Computed values

At the HSE06 level, AsCl$_{3}$ (arsenic trichloride) (space group P2$_{1}$2$_{1}$2$_{1}$) shows a computed electronic band gap of 4.95 eV.
At the HSE06 level, Ni$_{3}$Cr$_{2}$S$_{6}$ (space group P-31m) shows a computed electronic band gap of 1.38 eV.
At the HSE06 level, AuCl$_{2}$ (gold(I,III) chloride) (space group P-1) shows a computed electronic band gap of 1.47 eV.
According to HSE06, Th$_{2}$CS$_{2}$ (space group P-3m1) has a computed electronic band gap of 1.27 eV.
According to HSE06, HgPdF$_{4}$ (space group I4/mcm) has a computed electronic band gap of 2.21 eV.
At the HSE06+D3 level, HfSCl (space group Pmmn) shows a computed electronic band gap of 0.00 eV.
At the HSE06 level, YBi$_{2}$O$_{4}$Cl (space group P4/mmm) shows a computed electronic band gap of 2.40 eV. Measurements on it find a band gap of 2.5 eV (powder, diffuse reflectance).
According to r2SCAN+rVV10, CaGdAgS$_{3}$ (space group C2/m) has a computed electronic band gap of 1.64 eV.
At the PBE level, Sc7ZrTi (space group Ama2) shows a computed electronic band gap of 0.00 eV.
At the r2SCAN+D4 level, IrSe$_{2}$Br (space group Pca2$_{1}$) shows a computed electronic band gap of 1.26 eV.
According to GW (G₀W₀@HSE06), In$_{3}$SbSeS$_{2}$ (space group P3m1) (start: HSE06) has a computed electronic band gap of 0.38 eV.
At the r2SCAN0 level, ScInF6 (space group Fm-3m, no. 225) shows a computed electronic band gap of 9.79 eV.
At the HSE06 level, Al$_{2}$AsTe (space group R-3m) shows a computed electronic band gap of 1.54 eV.
At the HSE06 level, Li2AlCrO4 (space group R-3m) shows a computed electronic band gap of 5.17 eV.
According to HSE06, artroeite (PbAl(OH)$_{2}$F$_{3}$) has a computed electronic band gap of 5.93 eV.
At the PBE level, rhombohedral GaMo$_{4}$S$_{8}$ shows a computed electronic band gap of 0.12 eV.